Computed values

NaTmF4 [P3] was studied in r2SCAN (remark: 4f levels left out), where its computed VBM–CBM gap equals 8.56 eV.

Within r²SCAN+U, Mn2CoKO6 [#12] is found to have a compression modulus of 71 GPa.

Within r2SCAN, Be3ScO3F3 [R3] is found to have a ΔHf of -3.35 eV atom⁻¹.

Within r2SCAN, AgUS3 [R3c] is found to have a volumetric mass density of 6.32 g cm⁻³, an energy above the convex hull of competing phases of 52 meV atom⁻¹ and a cohesive energy of 4.54 eV atom⁻¹.

NiGeO3 [#15] (temperature: 300) was studied in Boltzmann equation in the hybrid HSE06 (remark: without scattering by spins), where its average lattice thermal conductivity at 300 K from the Boltzmann transport equation (HSE06) equals 11.20 W/(m·K), its lattice thermal conductivity along the least conductive direction at 300 K (BTE, HSE06) equals 8.26 W/(m·K) and its max/min LTC anisotropy at 300 K (DFT-HSE06 + BTE) equals 1.95.

Within r²SCAN+rVV10, BiLi2SbSe4 [#166] is found to have a volume per atom of 23.4 A^3/atom.

A (1 0 -2)-oriented surface of W2Gd2O9 [#14] was studied in r2SCAN, where its ionization potential (IP) equals 8.72 eV.

A (0 1 0)-oriented surface of CdAg2SiTe4 [#31] was studied in r2SCAN, where its ionization potential (IP) equals 5.02 eV.

CuVO2 [C2/m] was studied in r²SCAN+U (remark: the magnetic order is undecided), where its magnetic moment per atom equals 0.00 Bohr magnetons per atom.

Within HSE06, Zn5Hg3Se8 [#81] is found to have a computed minimum direct energy gap of 1.33 eV.

Within r2SCAN, SrRbCs2SiS4I [#14] is found to have a volume per atom of 34.3 A^3/atom.

Within r²SCAN+rVV10, ZnSb2O4 [#12] is found to have a compression modulus of 39 GPa.

As measured, ScBO3 (R-3c) has a thermal conductivity of 23 W/(m K) (along c, 300 K, absolute steady-state longitudinal heat flow). Within r2SCAN, calcite-type ScBO3 [#167] (temperature: 300) is found to have a phonon thermal conductivity along the c axis at 300 K from r2SCAN Boltzmann transport calculations of 17.14 W/(m·K).

Within PBEsol, A15 IrMo3 is found to have a volume per atom of 15.1 A^3/atom.

Measurements on NbKS2 (P63/mmc) find a volume of 19.65 Å³/atom (diffraction). NbKS2 [#194] (temperature: 300) was studied in self-consistent phonons (a learned potential corrected by r²SCAN, on DFT's structure as the potential relaxed it when warm), where its minimum static SCPH frequency in the supercell at 300 K with a machine-learned potential corrected to r2SCAN equals 33 cm-1, its lowest static phonon frequency among unit-cell-doubling modes at 300 K from SCPH using an r²SCAN-corrected interatomic potential equals 33 cm-1, its static frequency of the lowest Γ-point optical phonon at 300 K from SCPH with an r2SCAN-corrected potential equals 50 cm-1, its σ^A (300 K, SCPH, r²SCAN-corrected ML potential) equals 0.17, its SCPH atomic volume at 300 K using an r2SCAN-corrected potential equals 20.40 A^3/atom and its F_vib(300 K, SCPH, r2SCAN-corrected MLIP) equals 4.9 meV atom⁻¹.

Within AMSET (on r²SCAN's bands), Pd2La2O5 [#84] is found to have an electron mobility in the photodiode of 9.0 cm² V⁻¹ s⁻¹ and a μp in the photodiode of 2.9 cm² V⁻¹ s⁻¹.

In the lab, HgTe (F-43m) shows a formation enthalpy of -7.6 kcal/mol (298 K). Within r²SCAN+rVV10, wurtzite HgTe [#186] is found to have a ΔHf of -0.15 eV atom⁻¹.

Al2Ni [#225] was studied in r²SCAN with the coupling to phonons, where its electronic specific heat coefficient γ calculated with r2SCAN equals 3.92 mJ/(mol K²).

In the lab, FeBiO3 (R3c) shows a saturation magnetisation of 0.0146 T (nanostructure, 300 K, weak ferromagnetism, nanocrystalline film, from hysteresis loop). In the lab, FeBiO3 (rhombohedrally distorted perovskite, R3c) shows an ordered moment of 4.11 μB (single crystal, for Fe). Within HSE06, FeBiO3 [#33] is found to have a maximum local moment m_max of 3.79 μB, a volume magnetization μ0M of 0.00 T and an E(lowest non-FM order) − E(FM) of -136 meV per magnetic atom.

Within phonons at Γ and the response to a field (r²SCAN), Ga12CdK4Sb6P4 [#217] (temperature: 900, bands: hse06, carriers: electrons, doping: 19) is found to have a zero-frequency dielectric constant ε(0) given to AMSET of 18.3 and an effective polar optical phonon energy of 17 meV.

Within r²SCAN+rVV10, a (1 1 1)-oriented surface of Bi2In2RbCs5As2 [#12] (remark: perhaps lowered by a distortion) is found to have a surface energy σ of 0.27 J/m2.

MoBe4C3 [P63/mmc] (temperature: 300) was studied in r2SCAN, where its phonon thermal conductivity along the c axis at 300 K from r2SCAN Boltzmann transport calculations equals 24.70 W/(m·K) and its r2SCAN isotope effect P = (κ_pure − κ_nat)/κ_nat on the lattice thermal conductivity at 300 K equals 10.3 %.

Na3LaB2O6 [#14] was studied in HSE06, where its magnetic moment per atom equals 0.00 Bohr magnetons per atom.

Within r²SCAN+U, a (1 1 0)-oriented surface of ReMoO6 [#225] is found to have a surface energy σ of 0.71 J/m2.

A (11-22)-oriented surface of K3BSe3 [#176] was studied in r2SCAN, where its surface energy σ equals 0.23 J/m2.

Within r2SCAN, Ba2PtTiO6 [Fm-3m] is found to have a volumetric mass density of 7.91 g cm⁻³, an energy above the convex hull of competing phases of 19 meV atom⁻¹ and a cohesive energy of 5.71 eV atom⁻¹.

Within r2SCAN, garnet-type Ga3Sc2La3O12 is found to have a computed minimum direct energy gap of 3.94 eV.

In7SnO12 [R-3] was studied in r2SCAN, where its shear elastic modulus equals 62 GPa and its Young's modulus (Y) equals 167 GPa.

Within HSE06, Tl6ZnCs6Ge6 [#166] is found to have a computed VBM–CBM gap of 0.77 eV.

Within r²SCAN+U, Fe2PbO4 [#4] is found to have a volume per atom of 15.5 A^3/atom.

In the lab, CuLaO2 (R-3m) shows a volume of 18.10 Å³/atom (diffraction). CuLaO2 [#194] was studied in r²SCAN, at 300 K with vibrations, where its mean atomic volume at T = 300 K (r²SCAN, lattice vibrations included) equals 18.20 A^3/atom.

Within r2SCAN, a (0 1 0)-oriented surface of TiZrO4 [#13] is found to have an ionization potential (IP) of 8.28 eV.